DFT results

r2SCAN+rVV10 predicts that TaVO4 (I41md) has a volume of 11.0 Å³ per atom.
r2SCAN+D4 gives As₃SeCl (P31m) a volume of 27.8 Å³ per atom.
r2SCAN predicts that Li₂CaH₄ (Cmmm) has a volume of 10.9 Å³ per atom.
PBE gives Cs₂CrO₄ (Cmcm) (no spin) a volume of 24.0 Å³ per atom. In experiments on Cs2CrO4 (Pnma), the volume is 20.71 Å³/atom (diffraction).